First-principles data

CaZn2S2Te [Imm2] by HSE06@PBE → theoretical smallest direct gap 1.613 eV
SnAl₂ [#71], (010) in-plane biaxial strain of -0.8% by PBE → density of states within about 0.2 eV of the Fermi level 0.448 states/eV per atom, mean Fermi velocity 13.93 10⁵ m/s, mean in-plane stress, positive in tension -1.010 GPa
ZrTi2CrC4 [C2/m], +1% biaxial strain in the (001) plane by r2SCAN → density of states within about 0.2 eV of the Fermi level 0.277 states/eV per atom, spin polarisation near the Fermi level 48.64 %, largest spin moment on one atom 2.094 μB
Ga₂AlP₃ [#44] by MACE-MPA-0 (machine-learned potential) → shear modulus (Hill average) 42.13 GPa, Young's modulus (Hill average) 108.5 GPa
Co [Fm-3m], spins alternating (111) planes by LDA → density of states within about 0.4 eV of the Fermi level 2.365 states/eV per atom, largest spin moment on one atom 1.062 μB [experiment: Co (cubic close-packed (fcc), nanocrystalline, Fm-3m): ordered moment = 1.8 μB (film, 21.6 nm, for Co, 300 K, SQUID magnetometry)]
low quartz (SiO₂), (0001) in-plane biaxial strain of -4.5% by PBEsol (remark: without LO-TO splitting) → highest zone-center phonon 1131 cm-1 [experiment: unstrained SiO2 (P3221): highest zone-centre phonon = 1157 cm⁻¹ (1.5 K, infrared reflectivity fit)]
In₂Ga₅AlN₈ [#8], (100) in-plane biaxial strain of +1.5% by PBEsol → hole mass (harmonic mean over directions) 0.426 m_e, energy relative to the unstrained cell 5.896 meV/atom, mean in-plane stress, positive in tension 5.191 GPa
InB₄P₅ [#8] by PET-OMat-S (machine-learned potential) → shear modulus (Hill average) 95.07 GPa, Young's modulus (Hill average) 226.9 GPa, Poisson's ratio (Hill average) 0.194, Vickers hardness (empirical estimate) 14.36 GPa, longitudinal speed of sound in a polycrystal 8.176 km/s, transverse speed of sound in a polycrystal 5.040 km/s
Y₂ScInN₄ [#119] by PBE → lattice constant a 4.792 Å, lattice constant c 9.473 Å, density 6.010 g/cm³, mean distance to the nearest neighbour 2.333 Å
MnFePtNi₉ [#38], under uniaxial strain of +1.5% in the [100] direction by PBEsol → density of states within about 0.4 eV of the Fermi level 1.132 states/eV per atom, spin polarisation near the Fermi level -39.74 %, largest spin moment on one atom 3.139 μB, energy relative to the unstrained cell 1.156 meV/atom
Zn₂As₂O₇ [#12], under uniaxial strain of +1% in the [010] direction by r2SCAN → hole mass (harmonic mean over directions) 1.611 m_e, energy relative to the unstrained cell 0.360 meV/atom, uniaxial stress, positive in tension 1.019 GPa
Sr2TiRuO6 [P4/mmm], at 3 GPa by AM05 → density of states within about 0.2 eV of the Fermi level 0.379 states/eV per atom, spin polarisation near the Fermi level 8.02 %, largest spin moment on one atom 0.151 μB
cubic CaTiO3 [Pm-3m] by PBEsol0 → theoretical smallest direct gap 4.522 eV [experiment: CaTiO3 (orthorhombic perovskite, Pnma): smallest direct gap = 3.5 eV (Gamma-Gamma, approximate)]
CsW₂O₆ [#227], (001) in-plane biaxial strain of +2% by PBEsol → density 7.016 g/cm³, mean distance to the nearest neighbour 2.078 Å, shortest distance from O to its first shell of neighbours 1.929 Å, longest distance from O to its first shell of neighbours 1.957 Å, strain normal to the (001) plane -1.450 %
GeSi₂N₄ [#11], +1.6% axial strain along [010] at fixed cross-section by PBEsol → uniaxial stress, positive in tension 7.497 GPa
Mo3ReS8 [Pmm2], +0.5% uniaxial strain along [010] by PBE+D3(BJ) → longest distance from Mo to its first shell of neighbours 2.439 Å
FeCl2 [C2/m], -3% biaxial strain in the (001) plane by rev-vdW-DF2 (remark: not the ground state) → volume 19.8 Å³/atom [experiment: unstrained FeCl2 (R-3m): volume = 21.91 Å³/atom (diffraction)]
Ge₃Si₃N₈ [#6], (001) in-plane biaxial strain of +1.5% by PBEsol → electron effective mass 0.35 m_e
Sr₂SeSO₆ [#6] by PBE → volume 15.4 Å³/atom
Pt6GaPb [P4/mmm] by PBE → volume 16.5 Å³/atom
MgHgI₄ [#115], (001) in-plane biaxial strain of -0.75% by r²SCAN+D3(BJ) → theoretical smallest direct gap 2.217 eV
Rb₂TaNbO₆ [#25], under 20 GPa by r2SCAN → volume 12.1 Å³/atom
TaNbO₅ [#31], under uniaxial strain of -3% in the [001] direction by PET-MAD-S 1.6 (machine-learned potential) → energy relative to the unstrained cell 7.793 meV/atom, uniaxial stress, positive in tension -5.739 GPa
TaNbC₂ [#8], +1% axial strain along [001] at fixed cross-section by PBE → density of states within about 0.4 eV of the Fermi level 0.336 states/eV per atom
Sn₄S₅Te₂Se, atomically thin sheet, both in-plane lattice constants changed by +0.5% by PBE → mean distance to the nearest neighbour 2.673 Å, height between the outermost atoms 3.558 Å, shortest distance from S to its first shell of neighbours 2.591 Å, longest distance from S to its first shell of neighbours 2.658 Å
bcc Mo by PBE → lattice constant a 3.163 Å, density 10.07 g/cm³, mean distance to the nearest neighbour 2.739 Å [experiment: a = 3.14 Å, density = 10.2 g/cm³ (bcc, 298 K)]
FeCoF₄ [#65], under uniaxial strain of -1.6% in the [010] direction by HSE06 → magnetic moment 0.17 μB/atom
Sr₂HfPbO₆ [#87] by PBEsol (remark: doubtful) → hole mass (harmonic mean over directions) 1.473 m_e
CaMgSi₂O₆ diopside by PET-OMat-S (machine-learned potential) → volume 11.4 Å³/atom [experiment: volume = 10.93 Å³/atom (10 K, diffraction)]
B₂Te₃ [#167] by vdW-DF → lowest optical phonon at the zone centre (negative if imaginary) 26.90 cm⁻¹
Al4Sb3As [P-43m] by PBE+D3(BJ) → hole mass (harmonic mean over directions) 0.183 m_e
PbSnSSe [#25], shear strain of +2.4% between the [100] and [010] directions by PBE → mean distance to the nearest neighbour 2.900 Å, shortest distance from Sn to its first shell of neighbours 2.894 Å, longest distance from Sn to its first shell of neighbours 3.162 Å